DFT results

[PBE] Ta3CN2 (Imm2), +1.12% shear strain between [001] and [100]: near-Fermi-level density of states (DOS, window half-width ≈ 0.4 eV) = 0.230 states/eV per atom
[GFN1-xTB (tight binding)] γ-CuI (F-43m), +2% biaxial strain in the (111) plane: V/N = 30.4 Å³ per atom [lab value: unstrained CuI (F-43m): volume 29.08 Å³/atom (diffraction)]
[SevenNet-l3i5+D3(BJ) (machine-learned potential)] tetradymite-type Sb₂SeTe₂ (R-3m): V/N = 29.6 Å³ per atom [lab value: volume 30.32 Å³/atom (302 K, diffraction)]
[RPBE] Sn₃ZrC₄ (P-43m), uniaxial strain ∥ [001]: +1% (remark: doubtful): hole eff. mass (directional harmonic avg.) = 0.720 m_e
[PET-MAD-S 1.6 (machine-learned potential)] rock-salt HfC, uniaxial strain ∥ [001]: -2% (remark: without LO-TO splitting): highest-frequency Γ mode without LO–TO splitting = 477 cm-1
[MACE-MPA-0 (machine-learned potential)] AlMo (P-6m2): V/N = 15.5 Å³ per atom
[PBE0@PBE] GeSiO4 (Cmmm), +3% biaxial strain in the (001) plane: calculated min. direct gap = 5.429 eV
[PBEsol] Ge₂SiN₄ (Cc), (001) plane strained biaxially by -1.5%: average in-plane stress (tensile positive) = -6.972 GPa
[PBEsol] SnGeSi₁₀ (Cm), (001) plane strained biaxially by +2.4%: lattice parameter a = 17.50 angstrom, b lattice parameter = 4.010 angstrom, lattice constant c = 7.764 angstrom, D_calc = 2.961 g/cm^3, mean nearest-neighbour (NN) spacing = 2.396 angstrom, shortest Si–neighbor distance in the first coordination shell = 2.351 angstrom
[PBE] CuBr (P6₃mc) (remark: doubtful: it includes the strain energy of another functional's geometry): relative energy vs. the Pa-3 polymorph = 6.87 meV atom⁻¹
[WC] alpha-Sn (Fd-3m) (remark: without LO-TO splitting): highest-frequency Γ mode without LO–TO splitting = 185 cm-1 [lab value: Sn (alpha-Sn, diamond structure, Fd-3m): highest zone-centre phonon 197 cm⁻¹ (film, Raman spectroscopy)]
[PBEsol] Zn2TiSiO6 (R3): hole eff. mass (directional harmonic avg.) = 2.236 m_e